Computed values

r2SCAN+U predicts that RbLiFe2O4 in #28 has a heat of formation of -1.8 eV per atom. DFT (r2SCAN) gives Mn2Se2S in #166 a heat of formation of -0.8 eV per atom. DFT-PBE predicts that Ti6CoIr in #200 has a heat of formation of -0.3 eV per atom. DFT (r2SCAN) predicts that Pt5IrO8 in #115 has a heat of formation of -0.6 eV per atom. DFT (r2SCAN) predicts that KNbO3 in #194 has a heat of formation of -2.7 eV per atom. In the lab, KNbO3 (orthorhombic perovskite, Amm2) shows a formation enthalpy of -1336 kJ/mol (powder, 298 K, oxide melt solution calorimetry with thermochemical cycle). DFT (r2SCAN) gives Mn3Al2Si4 in #5 a heat of formation of -0.2 eV per atom. r2SCAN+U gives beta-Co2As2O7 in C2/m a heat of formation of -1.4 eV per atom. r2SCAN+U gives Pt2CrO6 in P42/mnm a heat of formation of -1.2 eV per atom. HSEsol predicts that matlockite-type SrBrF in P4/nmm has a heat of formation of -3.3 eV per atom. r2SCAN+rVV10 predicts that Th2OsI2 in #166 has a heat of formation of -1.0 eV per atom. DFT (r2SCAN) gives KRh2ZnP in P4/nmm a heat of formation of -0.6 eV per atom. DFT (r2SCAN) gives RbOs2O6 in Fd-3m a heat of formation of -1.3 eV per atom. DFT (r2SCAN) gives Sr2Be2RuO7 in P-421m a heat of formation of -2.3 eV per atom. DFT (r2SCAN) gives SrSeO3 in #11 a heat of formation of -2.1 eV per atom. In experiments on SrSeO3 (phase not stated), the formation enthalpy is -2.172 eV/atom (298 K). DFT (r2SCAN) predicts that PaB2O5 in I41/amd has a heat of formation of -3.0 eV per atom. r2SCAN+U predicts that Ra11VO13 in #123 has a heat of formation of -2.7 eV per atom. r2SCAN+rVV10 gives LiGa2IBr6 in #1 a heat of formation of -1.0 eV per atom. DFT (r2SCAN) gives Fe3GeAs2 in #189 a heat of formation of 0.0 eV per atom. r2SCAN+rVV10 gives Ba3PdBr4 in I4/mcm a heat of formation of -2.0 eV per atom. DFT (r2SCAN) predicts that perovskite MnVO3 in #62 has a heat of formation of -2.4 eV per atom. r2SCAN+rVV10 gives KBeF3 in #62 a heat of formation of -3.4 eV per atom. DFT (r2SCAN) gives YCr2Si2 in #139 a heat of formation of -0.6 eV per atom. r2SCAN+rVV10 gives KSc2InSe4 in #187 a heat of formation of -1.6 eV per atom. DFT (r2SCAN) gives LiY4RhSi4 in #11 a heat of formation of -0.9 eV per atom. r2SCAN+U predicts that La3NdFe4O12 in #6 has a heat of formation of -2.8 eV per atom. DFT (r2SCAN) gives LuFeCo in #63 a heat of formation of -0.2 eV per atom. r2SCAN+D4 gives AsCl3 in #62 a heat of formation of -0.9 eV per atom. DFT (r2SCAN) gives NaClF2 in #12 a heat of formation of -1.7 eV per atom. DFT (r2SCAN) gives YCo13 in Fm-3c a heat of formation of 0.0 eV per atom. r2SCAN+U predicts that K2WTcO6 in Fm-3m has a heat of formation of -2.1 eV per atom. r2SCAN+U predicts that MnPdF4 in #65 has a heat of formation of -2.2 eV per atom. DFT (r2SCAN) predicts that Cu4AsTe3 in #35 has a heat of formation of 0.0 eV per atom.